Computed values

With r2SCAN+rVV10, we obtain for hexagonal WB4 in P63/mmc, hexagonal a bulk modulus of 308 GPa. Experiment gives WB4 (hexagonal hP10, P63/mmc) a bulk modulus of 262.5 GPa (single crystal, 295 K, single-crystal X-ray diffraction under pressure to 54 GPa).